monoclinic Na4P4O12·4H2O (P21/c): theory against experiment

Density: calculated: r2SCAN meta-GGA 2.19 g/cm³ | experiment: 2.36 g/cm³
Formation energy: calculated: r2SCAN meta-GGA -1.89 eV/atom | experiment: -1538 kJ/mol for NaH2PO4, or -1.993 eV/atom (formation enthalpy, 298 K); -1536.8 kJ/mol for NaH2PO4, or -1.991 eV/atom (formation enthalpy, 298 K); -1545 kJ/mol for NaH2PO4, or -2.002 eV/atom (formation enthalpy, 298 K); -1543.9 kJ/mol for NaH2PO4, or -2.0002 eV/atom (formation enthalpy, 298 K)
Volume: calculated: r2SCAN meta-GGA 11.35 Å³/atom | experiment: 11.51 Å³/atom (diffraction); 10.51 Å³/atom (diffraction); 10.36 Å³/atom (30 K, diffraction)